First-principles data

tetragonal ordered Ga₀.₂Al₀.₈P (I4̄), (100) facet, thickness t = 13.0 Å; HSE06@PBE; theoretical band gap E_g: 1.4 eV
monoclinic Ga₆P₅As (C2), (100) facet, thickness t = 17.6 Å; HSE06@PBE; electron affinity χ: 3.9 eV
B2NP (R3m), neutral B vacancy (next to 3 N and 1 P), 28-atom cell, from the pure elements; LDA; energy of formation: 0.8 eV
tetragonal Fe₃Ni₂ (P4/mmm); r²SCAN; density of states within about 0.4 eV of the Fermi energy: 0.629 states/eV per atom; electron spin polarization in an energy window around E_F: -58.95 %; largest local magnetic moment (spin contribution): 2.911 μ_B [experiment: Fe0.6Ni0.4 (alloy, Fm-3m): ordered moment = 2.44 μB (polycrystal, for Fe, 298 K, disordered, neutron scattering)]
trigonal TaSiC₂ (P3m1), substitutional titanium on the tantalum site (Ti_Ta) (site 1 of 2), at a (0001) biaxial strain of +1.5% (ordered structure's axes), site fraction 1/8; PET-OMat-S (machine-learned potential); substitution energy: -0.7 eV
Ag₃In, film, in (111) orientation,, approximately 10 Å thick; GGA-PBE; electron work function: 4.3 eV
alpha-Si₃N₄; PBE+D3(BJ); theoretical maximum bandgap in the neighbourhood of the Fermi energy: 4.694 eV; theoretical HOMO-LUMO energy gap ΔE_HL: 4.694 eV [experiment: optical gap = 5.6 eV (powder, diffuse reflectance edge)]
orthorhombic Cd₂SnO₄; GGA-PBEsol; unit-cell edge length a: 5.589 Å; b: 9.953 Å; length of lattice vector c: 3.207 Å; D_calc: 7.586 g/cc; mean nearest-neighbour distance: 2.136 Å; shortest interatomic distance: 2.063 Å [experiment: a = 5.546, b = 9.888, c = 3.193 Å (diffraction, on the paper's own axes)]